| crystal | symmetry | expt. | method | RPA equilibrium volume [Å³/atom] |
|---|---|---|---|---|
| Si2O3NH | P21 | - | the RPA on the volume (on r2SCAN's orbitals) | 12.09 |
| Ba2NO3Os | Cmcm, orthorhombic | - | the RPA on the volume (on r2SCAN's orbitals) | 15.11 |
| B4CoV | R-3m, rhombohedral | - | the RPA on the volume (on r2SCAN's orbitals) | 7.76 |
| H6SrTh2 | P-3m1, trigonal | - | the RPA on the volume (on r2SCAN's orbitals) | 14.11 |
| Re2Ru3Ir7 | Amm2 | - | the RPA on the volume (on r2SCAN's orbitals) | 14.13 |
| AgH4Pd3 | Fm-3m, cubic | - | the RPA on the volume (on r2SCAN's orbitals) | 9.64 |
| Ag2TaSbO6 | R-3 | - | the RPA on the volume (on r2SCAN's orbitals) | 11.92 |
| BeF7LiTi | R3, rhombohedral | - | the RPA on the volume (on r2SCAN's orbitals) | 15.04 |
| O2Si | I-43m, cubic | O2Si (P3121): volume 12.62 Å³/atom (diffraction) | the RPA on the volume (on r2SCAN's orbitals) | 19.10 |
| Fr6Te2S | P-62m | - | the RPA on the volume (on r2SCAN's orbitals) | 48.80 |
| CsICl2 | R-3m | volume 35.27 Å³/atom (diffraction) | the RPA on the volume (on r2SCAN's orbitals) | 34.36 |
| HPd | Fm-3m, cubic | volume 8.12 Å³/atom (diffraction) | the RPA on the volume (on r2SCAN's orbitals) | 8.55 |
| H3Mn4O8 | Cm, monoclinic | - | the RPA on the volume (on r2SCAN's orbitals) | 8.71 |
| BiFr5H2 | I4/mcm, tetragonal | - | the RPA on the volume (on r2SCAN's orbitals) | 43.85 |
| HfLi2O6Te | R3, rhombohedral | - | the RPA on the volume (on r2SCAN's orbitals) | 10.50 |
| CoNa2NiO4 | P2/m, monoclinic | - | the RPA on the volume (on r2SCAN's orbitals) | 9.58 |